HSE06 predicts that RbMnO₆I (space group P312) has a calculated widest gap near the Fermi level of 3.537 eV, a calculated gap between filled and empty levels of 3.537 eV and a largest spin moment on one atom of 2.958 μB. r²SCAN+D3(BJ) gives a neutral Li interstitial in Ca4Bi6O13 (space group Amm2) (46-atom cell) a calculated widest gap near the Fermi level of 2.024 eV and a calculated gap between filled and empty levels of 0.000 eV. Measurements on undoped Ca4Bi6O13 (Amm2) find a band gap of 2.82 eV (powder, diffuse reflectance). HSE06 predicts that a Th_K[0] center (site 2 of 2) in K₂ThSnSe₄ (space group P2/m) (periodic cell with 32 atoms) has a calculated widest gap near the Fermi level of 0.879 eV and a calculated gap between filled and empty levels of 0.000 eV. HSE06 gives an As_Se center in SnSSe (space group I2₁2₁2₁) (10% As substitution) a calculated widest gap near the Fermi level of 1.837 eV, a calculated gap between filled and empty levels of 1.837 eV, a net spin moment of the cell of 1 μB and a largest spin moment on one atom of 0.546 μB. Measurements on SnSSe (alloy, P-3m1) find a band gap of 1.59 eV (nanostructure, diffuse reflectance). MS1 predicts that RbKPb₂As₂ (space group P3m1) has a calculated widest gap near the Fermi level of 0.426 eV and a calculated gap between filled and empty levels of 0.426 eV. HSE06 predicts that Pb substituting for In (6-fold site) in MgCdIn4O8 (space group C2/m) (1 in 8) has a calculated widest gap near the Fermi level of 1.124 eV and a calculated gap between filled and empty levels of 0.000 eV. HSE06 gives a Cu_Si center in spinel magnesium orthosilicate (1 out of 8) a calculated widest gap near the Fermi level of 4.892 eV, a calculated gap between filled and empty levels of 1.758 eV, a net spin moment of the cell of 3 μB and a largest spin moment on one atom of 1.156 μB. In experiments on undoped Mg2SiO4 (forsterite, Pnma), the band gap is 8.4 eV (single crystal). DD-RSH-CAM predicts that an In_Mn center in K₂MnCl₄Br₂ (space group I4/mmm) (1 out of 4) (remark: doubtful) has a calculated widest gap near the Fermi level of 2.919 eV. rev-vdW-DF2 predicts that a Li_Si center in CdI2-type silicon disulfide (space group P3̄m1) (1 out of 9) has a calculated widest gap near the Fermi level of 1.160 eV and a calculated gap between filled and empty levels of 0.000 eV. PBEsol+U predicts that a Hᵢ[0] center in Mg₃MnN₃ (space group P3̄) (periodic cell with 42 atoms) has a calculated widest gap near the Fermi level of 0.635 eV and a calculated gap between filled and empty levels of 0.635 eV. PBEsol gives a Va_S[0] center (site 1 of 3) in Zn₆S₅Se (space group C222) (periodic cell with 24 atoms) a calculated widest gap near the Fermi level of 1.659 eV and a calculated gap between filled and empty levels of 1.659 eV. HSE06 gives a Sb_Ga[0] center (site 4 of 5) in Ga₅P₄Sb (space group Cm) (periodic cell with 30 atoms) a calculated widest gap near the Fermi level of 0.808 eV and a calculated gap between filled and empty levels of 0.808 eV. TASK predicts that a Cd_Ga center (site 1 of 2) in Cs₃GaP₂ (space group P2₁/c) (1 out of 8) has a calculated widest gap near the Fermi level of 2.189 eV and a calculated gap between filled and empty levels of 0.000 eV. HSE06 gives a Ge_Si[0] center (site 2 of 4) in SnSiGe₂ (space group Cm) (periodic cell with 32 atoms) a calculated widest gap near the Fermi level of 0.591 eV and a calculated gap between filled and empty levels of 0.591 eV. PBEsol gives a Va_S[0] center (next to 2 Al and 1 Ga) in a sheet of GaAlS₃ (periodic cell with 20 atoms) a calculated widest gap near the Fermi level of 1.749 eV and a calculated gap between filled and empty levels of 1.749 eV. r²SCAN0 gives a vanadium substitutional on Ta in tantalum tetratelluride (space group P4/mcc) (1 out of 8) (remark: doubtful) a calculated widest gap near the Fermi level of 0.917 eV and a calculated gap between filled and empty levels of 0.917 eV. When undoped TaTe4 (P4/mcc) is measured, the band gap is 0 eV (metallic, no gap). BLYP predicts that a Ga_In center (6-fold site) in brownmillerite barium indate (1 out of 8) has a calculated widest gap near the Fermi level of 1.033 eV and a calculated gap between filled and empty levels of 1.033 eV. In the lab, Ba2In2O5 (Ima2) shows an optical gap of 2.94 eV (at an unstated temperature, by diffuse reflectance spectroscopy, on a polycrystal). LDA gives a Krᵢ[0] center in zinc-blende lithium bromide (periodic cell with 54 atoms) a calculated widest gap near the Fermi level of 3.826 eV and a calculated gap between filled and empty levels of 3.826 eV. Experiment gives undoped LiBr (Fm-3m) a band gap of 7.9 eV. MS-PBEl predicts that In₅Al₃Sb₈ (space group Cm) has a calculated widest gap near the Fermi level of 0.254 eV and a calculated gap between filled and empty levels of 0.254 eV. DD-RSH-CAM predicts that a neutral Cu interstitial in Mn2GeI6 (space group P-31m) (27-atom cell) (remark: not the ground state; doubtful: the step to a band edge, which was taken from another method's bands, may not hold here) has a calculated widest gap near the Fermi level of 2.358 eV and a calculated gap between filled and empty levels of 1.223 eV. r²SCAN+D3(BJ) gives Ga₈As₇Sb (space group Pm) a calculated widest gap near the Fermi level of 0.528 eV and a calculated gap between filled and empty levels of 0.528 eV. DD-r²SCANH predicts that In5GaTeSe5 (space group P3m1) has a calculated widest gap near the Fermi level of 1.127 eV and a calculated gap between filled and empty levels of 1.127 eV. HSE06 gives a P_N center (site 7 of 8) in YScN₂ (space group Pmm2) (1 out of 16) a calculated widest gap near the Fermi level of 0.851 eV and a calculated gap between filled and empty levels of 0.851 eV. optB88-vdW gives a Va_Cd[0] center (next to 6 O) in Cd₅B₃O₉F (space group Cm) (periodic cell with 36 atoms) a calculated widest gap near the Fermi level of 2.064 eV and a calculated gap between filled and empty levels of 0.000 eV.